According to HSE06, NaGeP (space group R3m, no. 160) has a theoretical Eg (direct) of 2.169 eV and an orientationally averaged effective hole mass (harmonic average) of 0.424 m₀. Experiment gives C18H14N2O2S2 (P21/c) an optical gap of 2.46 eV (diffuse reflectance). According to r²SCAN, C18H14N2O2S2 (space group P21/c, no. 14) has a theoretical Eg (direct) of 2.130 eV. At the evGW0@PBEsol level, B8P6SbAs (space group Amm2, no. 38) (-3.6% [001] uniaxial strain) shows a theoretical Eg (direct) of 1.205 eV. According to r2SCAN0, InCsS2 (space group R-3m, no. 166) (constrained to the CsScS2 lattice) has a theoretical Eg (direct) of 4.319 eV. According to B1WC, Bi2NaKRb4 (space group P-6m2, no. 187) has a theoretical Eg (direct) of 0.495 eV. Measurements on unstrained Cu3SbS4 (famatinite, I-42m) find a band gap of 0.74 eV (298 K). According to HSE06, famatinite Cu3SbS4 (under uniaxial strain of +1% in the [001] direction, other dimensions fixed) (remark: doubtful) has a theoretical Eg (direct) of 0.449 eV. At the TASK level, Ge2MgS2Te (space group P-3m1) shows a theoretical Eg (direct) of 1.436 eV. According to r2SCANh, C14H6Br2O2 (space group P-1) has a theoretical Eg (direct) of 2.016 eV. According to B3LYP, PPbF7 (space group P-1, no. 2) has a theoretical Eg (direct) of 7.546 eV. According to B3PW91, SnMgP2O8 (space group C2/m, no. 12) has a theoretical Eg (direct) of 5.227 eV. According to SOGGA11, MgCaGe (space group P-62m, no. 189) (under uniaxial strain of +2.4% in the [0001] direction, other dimensions fixed) has a theoretical Eg (direct) of 0.181 eV. At the HSE12s level, C5H4N2O2 (space group P21/m, no. 11) shows a theoretical Eg (direct) of 4.594 eV. At the sX-LDA level, InSbTe2 (space group C2/m) shows a theoretical Eg (direct) of 0.563 eV. Measurements on Kr (solid, Fm-3m) find a band gap of 11.6 eV (single crystal). At the LDA level, Kr (space group Fm-3m) shows a theoretical Eg (direct) of 6.835 eV. At the DD-r2SCANH level, Sn2CdO2I2 (space group C2/m, no. 12) shows a theoretical Eg (direct) of 2.850 eV. According to LDA, C24H16F4I2N2 (space group P-1) (+2.4% uniaxial strain along [010], other dimensions held) has a theoretical Eg (direct) of 3.111 eV.